First-principles data

Calculations on YSc2Al6(10-10) surface (space group P6/mmm) (t_film = 20.1 Å) with HSE06 yield a theoretical band gap of 0.00 eV. With r2SCAN, we obtain for MoRh2(001) surface (space group Pnma) (t_film = 4.1 Å) a theoretical band gap of 0.00 eV. In the lab, bulk MoRh2 (ε, hexagonal, P63/mmc) shows a band gap of 0 eV (a metal, no gap). With r2SCAN, we obtain for Co3Al4(10-11) surface (space group R-3m) (t_film = 3.4 Å) a theoretical band gap of 0.00 eV. With PBEsol, we obtain for the (010) surface of Pd4Au3Sn2 (space group C2/m) (6.2 Å film) a theoretical band gap of 0.00 eV. With r2SCAN, we obtain for Y2RuIn3(10-10) surface (space group P6_3/mmc) (t_film = 5.0 Å) a theoretical band gap of 0.00 eV. With PBEsol, we obtain for the (010) surface of MgCu2SiSSe3 (space group Cm) (4.0 Å film) a theoretical band gap of 2.12 eV. Calculations on a slab cut parallel to the (100) plane of BaMnFeP2 (~8 Å thick) with HSE06 yield a theoretical band gap of 0.00 eV. With SG4, we obtain for Co5Te6(10-11) surface (space group R-3) (t_film = 10.8 Å) a theoretical band gap of 0.00 eV. Calculations on NaCa3Bi2H(100) surface (space group Immm) (t_film = 9.2 Å) with HSE06 yield a theoretical band gap of 0.41 eV. Calculations on MgY2GeO6 (space group R-3) with HISS yield a theoretical band gap of 7.90 eV. With PBEsol, we obtain for Pb3SnSe4(010) surface (space group C2/m) (t_film = 4.3 Å) a theoretical band gap of 1.35 eV. Calculations on Pd4Ag2Hg (space group Immm) with r2SCAN yield a theoretical band gap of 0.00 eV. Calculations on Ag5Sn (space group C2/m) with WC yield a theoretical band gap of 0.00 eV. Calculations on TiNi (space group Cmcm) with HSEsol yield a theoretical band gap of 0.00 eV. Experiment gives TiNi (austenite, Pm-3m) a band gap of 0 eV (metallic, no gap). With HSE06, we obtain for Sr2PdAuIn4 (space group Amm2) a theoretical band gap of 0.00 eV. With HSE06, we obtain for YScNi2Zn(100) surface (space group Imm2) (t_film = 10.3 Å) a theoretical band gap of 0.00 eV. With PBEsol, we obtain for Cs4HgP2 (space group R-3m) a theoretical band gap of 0.80 eV. Calculations on double perovskite Ba2YOsO6(110) surface (t_film = 8.8 Å) with HSE06 (remark: not the ground state) yield a theoretical band gap of 0.00 eV. Calculations on Nb3VB4 (space group Pc) with GAM yield a theoretical band gap of 0.00 eV. With HISS, we obtain for a (101) film of Nb5Ga3 (about 11 Å thick, with Hf for the outermost Nb) a theoretical band gap of 0.00 eV. Calculations on a slab cut parallel to the (101) plane of tungsten digermanide (approximately 12 Å thick, with Al on the outermost Ge sites) with PBEsol yield a theoretical band gap of 0.00 eV. Calculations on sodium indate (space group R-3m) with r2SCAN yield a theoretical band gap of 2.69 eV. Experiment gives NaInO2 (R-3m) an optical gap of 3.85 eV (from a Tauc plot, at an unstated temperature, by diffuse reflectance, on a powder). Calculations on YIrSn(001) surface (space group Pnma) (t_film = 4.0 Å) with HSE06 yield a theoretical band gap of 0.00 eV. Calculations on La3RhIn3Sn2 (space group P-62m) with HSE06 yield a theoretical band gap of 0.00 eV.